First-principles data

We ran SevenNet-l3i5 (machine-learned potential) on Al3BAs4 (P-43m, No. 215) and found that its volume per atom is 21.0 A^3/atom.

We ran PBEsol on Fe5Pt3Ni2 (P4/mmm, No. 123) and found that its magnetic moment per atom is 1.60 Bohr magnetons per atom.

When trirutile-type Li2TiF6 (-4.5% biaxial strain in the (001) plane) is calculated with PBEsol, the strain along the (001) plane normal is 2.901 %.

When fluorite-type SiO2 is calculated with PBE, the static dielectric constant ε0 is 46.9. Experimentally, SiO2 (amorphous, silica glass) has a static permittivity of 3.8 (298 K).

We ran PBE on TiSiC2 (P3m1, No. 156) (at 12 GPa) and found that its static dielectric constant ε0 is 19.1.

We ran PBE on HfNiSi2 (Pmm2, No. 25) (at 10 GPa) and found that its DOS within ~0.4 eV of EF is 0.391 states/eV per atom.

When Al6P5As (P3m1, No. 156) is calculated with PBEsol, the elastic tensor component C13 is 45.35 GPa, the elastic tensor component C33 is 162.1 GPa and the elastic tensor component C44 is 39.34 GPa.

When CaF2 (Fm-3m) is calculated with GW (G₀W₀@LDA), the calculated minimum direct band gap is 11.33 eV. In experiments on it, the smallest direct gap is 12.1 eV (far-UV reflectance).

When KAgCl2 (P4/mmm) is calculated with PET-OMat-S (machine-learned potential), the VRH shear modulus G is 10.15 GPa, the polycrystalline Young's modulus (Hill) is 26.84 GPa, the elastic tensor component C11 is 37.55 GPa, the elastic tensor component C12 is 22.83 GPa, the elastic tensor component C13 is 14.13 GPa and the elastic tensor component C33 is 48.95 GPa.

We ran PBE on W2MoO9 (Cmmm, No. 65) (+1% biaxial strain in the (010) plane) and found that its lattice parameter along the a axis is 7.534 angstrom, its cell parameter along the b axis is 12.85 angstrom, its c-axis lattice parameter is 3.868 angstrom, its theoretical density is 5.389 g/cm3, its mean distance to the closest neighbouring atom is 1.923 angstrom and its smallest first-neighbour distance of tungsten is 1.918 angstrom.

We ran PBE on CdS (P6_3mc, No. 186) (on the lattice of CdSe) and found that its directionally averaged hole effective mass (harmonic mean) is 0.266 m0, its VRH shear modulus G is 17.91 GPa, its polycrystalline Young's modulus (Hill) is 44.07 GPa, its elastic tensor component C11 is 52.88 GPa and its elastic tensor component C12 is 17.02 GPa. Experiment gives unstrained CdS (P63mc) a hole mass of 0.8 m_e (density-of-states), a shear modulus of 15 GPa and a C11 of 85.8 GPa. Experiment gives unstrained CdS (hexagonal, P63mc) a Young's modulus of 42 GPa (293 K, polycrystal average from single-crystal data) and a C12 of 58.1 GPa (single crystal).

We ran r2SCAN on NbMoTiVSi4 (Pmm2, No. 25) (+2.4% biaxial strain in the (010) plane, other dimensions held) and found that its DOS within ~0.2 eV of EF is 0.525 states/eV per atom.

We ran GFN1-xTB (tight binding) on TiSSe (P-3m1, No. 164) (remark: doubtful: it relaxed to a cell whose proportions differ from the given one's by over 8%) and found that its volume per atom is 18.2 A^3/atom.

When Na2ZnHfO4 (C2/m) is calculated with PBEsol (remark: without LO-TO splitting), the maximum zone-center phonon frequency (no LO-TO splitting) is 603 cm^-1.

We ran PBEsol on Ru3Ga4 (C2/m) (+1% biaxial strain in the (100) plane, other dimensions held) and found that its DOS within ~0.2 eV of EF is 0.767 states/eV per atom, its E_strained − E_unstrained is 3.088 meV atom⁻¹ and its average in-plane normal stress (+ tensile, − compressive) is 2.871 GPa.

When In4GaAl2P7 (R3m) (-3% uniaxial strain along [0001]) is calculated with MACE-MPA-0+D3(BJ) (machine-learned potential), the E_strained − E_unstrained is 8.237 meV atom⁻¹ and the σ_uniaxial (tensile > 0) is -3.706 GPa.